| Formula | Space group | experimental value | Method | Volume [Å³/atom] |
|---|---|---|---|---|
| K2PtSe2 | Immm, No. 71 | - | HSE06 | 27.4 |
| LiMnCrO4 | P2/m, No. 10 | - | r2SCAN+U | 9.9 |
| CsLi2Ba2MgF9 | P63/mmc, No. 194 | - | r²SCAN | 13.6 |
| tetragonal InTe | I4/mcm | InTe (Fm-3m): volume 29.22 Å³/atom (diffraction) | HSE06 | 33.1 |